Simulation summary

ordered Ga0.8Al0.2Sb (Cm) (+0.8% isotropic strain within the (11-20) plane) was studied in r2SCAN meta-GGA, where its distance from Ga to its farthest first-shell neighbor equals 2.677 Å and its strain perpendicular to the (11-20) plane equals -0.428 %. Sn2MgO3 (Pmn21) (-1% biaxial strain in the (001) plane) was studied in r2SCANh, where its calculated bandgap energy equals 2.04 eV. Experimentally, CrSn2 (Fddd) has a volume of 19.68 Å³/atom (diffraction). Within r2SCAN meta-GGA, CrSn2 (Fddd) is found to have a cell volume per atom of 19.0 Å3/atom. Y4CoIrPd (P2/m) was studied in GAM, where its E_form equals -0.19 eV per atom.